DFT results

GGA-PBE gives CdZn2O3 (space group P3m1) (remark: doubtful: the gap is so narrow that the bands may be crossed or inverted) a computed smallest direct gap of 0.100 eV.
HSE gives Sc2ZrGeO7 (space group Cmc21) a computed smallest direct gap of 3.490 eV.
GGA-PBE gives MgSr3O4 (space group P4/mmm) (with the lattice vectors of Ca3MgO4) a computed smallest direct gap of 2.781 eV.
In the lab, CuInSe0.5S1.5 (alloy, I-42d) shows a band gap of 1.33 eV (film, 295 K, optical transmission). GGA-PBEsol predicts that In2Cu2S3Se (space group C2) (-0.5% strain applied along the [010] axis) (remark: doubtful: the gap is so narrow that the bands may be crossed or inverted) has a computed smallest direct gap of 0.038 eV.
r²SCAN predicts that VLiCs2O4 (space group Cmc2_1) (+2% equibiaxial strain in (001), other strain components zero) has a computed smallest direct gap of 4.532 eV.
SCAN predicts that SnMg2GeO6 (space group R3) has a computed smallest direct gap of 2.962 eV.
HSE06@PBE predicts that Ge3Hf3N8 (space group P-6) has a computed smallest direct gap of 2.732 eV.
HSE predicts that CdBaF4 (space group R-3m) has a computed smallest direct gap of 6.504 eV.